{"formula": "tetragonal Pb₂HfTiO₆", "sg": "P4/mmm", "xc": "PBEsol", "average volume per atom [Å^3/atom]": 12.9}
{"formula": "tetragonal hafnium titanate", "sg": "P4̄m2", "xc": "PBE", "computed lowest direct bandgap [eV]": 2.394}
{"formula": "tetragonal CaHfCd₆", "sg": "P4/mmm", "case": "-0.8% [100] uniaxial strain", "xc": "PBEsol", "electronic density of states near the Fermi level (within about 0.2 eV) [states/eV per atom]": 0.578, "strain energy per atom [meV per atom]": 0.561, "axial stress under uniaxial loading (tensile positive) [GPa]": -0.821}
{"formula": "Sr3Eu2Rh14B10", "sg": "Fmmm", "xc": "PBE+U", "formation energy [eV atom⁻¹]": -0.56}
{"formula": "monoclinic InGa₄AlN₆", "sg": "Cm", "xc": "PBE", "average volume per atom [Å^3/atom]": 12.5}
{"formula": "tetragonal Zr₂CN", "sg": "P4/mmm", "xc": "r²SCAN", "average volume per atom [Å^3/atom]": 12.6}
{"formula": "tetragonal Sr₂InNbO₆", "sg": "P4/mmm", "xc": "TPSS", "remark": "doubtful: it includes the strain energy of another functional's geometry", "formation energy [eV atom⁻¹]": -2.51}
{"formula": "C15 Laves phase BaPd₂", "case": "under biaxial strain of +2.4% in the (001) plane, other dimensions fixed", "xc": "RPBE", "remark": "doubtful", "electronic density of states near the Fermi level (within about 0.2 eV) [states/eV per atom]": 0.271}
{"formula": "Ru2NiCo", "sg": "R-3m", "xc": "PBEsol", "remark": "doubtful", "maximum local spin moment [μ_B]": 1.000}
{"formula": "TiTaNi2Al4", "sg": "Pmm2", "case": "+2.25% shear strain between [001] and [010]", "xc": "PBEsol", "D(EF) [states/eV per atom]": 0.658, "strain energy per atom [meV per atom]": 0.580, "shear stress τ [GPa]": 0.598}
{"formula": "hexagonal Ag₄CuAl₅", "sg": "P6̄m2", "xc": "LDA", "average volume per atom [Å^3/atom]": 15.2}
{"formula": "G-phase Ti₆Co₇Al₁₆", "xc": "PBE", "maximum local spin moment [μ_B]": 0.000}
{"formula": "rhombohedral AgCrSeTe", "sg": "R3m", "case": "under biaxial strain of +3% in the (0001) plane, other dimensions fixed", "xc": "LDA", "magnetic moment [μB per atom]": 0.75}
{"formula": "orthorhombic zirconium orthosilicate", "sg": "Pmn2₁", "xc": "rigid-ion Morse (force field)", "average volume per atom [Å^3/atom]": 10.6, "measured": "ZrSiO4 (I41/amd): volume 10.94 Å³/atom (diffraction)"}
{"formula": "rhombohedral CoNiO₂", "sg": "R3̄m", "xc": "r²SCAN", "magnetic moment [μB per atom]": 0.25}
{"formula": "NaLiZrMoO6", "sg": "R3", "xc": "PET-MAD-S 1.6+D3(BJ) (machine-learned potential)", "remark": "without LO-TO splitting", "highest-frequency Γ mode without LO–TO splitting [1/cm]": 884}